Computed values

Experimentally, Cu (Fm-3m) has a volume of 11.60 Å³/atom (diffraction).
Q: What does LAK give for Cu (Fm-3m)?
A: The volume is 12.2 Å³ per atom.

Task: estimate the B3LYP result for cubic Ga1 Nb4 S8 (F$\bar{4}$3m).
Answer: energy of formation -1.16 eV per atom

When Pb4FeSb6S14 (P21/c) is measured, the volume is 24.27 Å³/atom (296 K, diffraction).
Task: estimate the DFT (r2SCAN) result for Pb4FeSb6S14 (P21/c).
Answer: volume 25.0 Å³ per atom

In the lab, Eu3Fe5O12 (Ia-3d) shows a C44 of 76.2 GPa (garnet, single crystal, 300 K).
Q: What does r²SCAN+rVV10 give for europium iron garnet (Eu$_{3}$Fe$_{5}$O$_{12}$)?
A: The elastic constant C33 is 261 GPa, the elastic constant C44 is 68.6 GPa and the elastic constant C66 is 68.6 GPa.

As measured, PbMoO4 (I41/a) has a refractive index of 2.402 (wulfenite, tetragonal, at 671 nm) and a size of the birefringence of 0.12 (wulfenite, single crystal, at 589 nm).
Q: What does BLYP give for wulfenite (lead molybdate) (I4$_{1}$/a) (remark: of the electrons alone, at long wavelengths)?
A: The refractive index is 2.20 and the birefringence is 0.0874.

Measurements on C2 Ge1 Ti3 (P63/mmc) find a = 3.087 Å (powder, X-ray diffraction).
Q: What does r²SCAN0 give for hexagonal C2 Ge1 Ti3 (P6$_{3}$/mmc)?
A: The lattice constant a is 3.067 Å and the lattice constant c is 17.713 Å.

Q: What does B3LYP give for monoclinic KB$_{3}$O$_{5}$ (potassium triborate) (P2$_{1}$/c)?
A: The computed least direct gap is 7.10 eV.

Q: What does B3LYP give for cesium silver bismuth chloride double perovskite?
A: The bulk modulus is 21 GPa.

Measurements on RbCu2VS4 (Ama2) find a = 7.382, b = 18.187, c = 5.413 Å (293 K, diffraction, on the paper's own axes).
Task: estimate the r²SCAN+D3 result for RbCu2VS4 (Ama2).
Answer: lattice constant a 7.292 Å, lattice constant b 18.051 Å and lattice constant c 5.359 Å

As measured, YSb (Fm-3m) has a volume of 29.28 Å³/atom (diffraction).
Task: estimate the rVV10 result for NaCl-type yttrium antimonide.
Answer: volume 30.5 Å³ per atom

As measured, BaCu2GeS4 (P3121) has a band gap of 2.47 eV (powder).
Task: estimate the HSEsol result for BaCu2GeS4 (P3121).
Answer: computed least direct gap 2.53 eV

Q: What does SCAN give for rock-salt strontium selenide (Fm$\bar{3}$m)?
A: The isotropic shear modulus is 31.0 GPa, the isotropic Young's modulus is 76.5 GPa, the isotropic Poisson's ratio is 0.232, the elastic constant C11 is 111 GPa, the elastic constant C12 is 16.0 GPa and the elastic constant C13 is 16.0 GPa.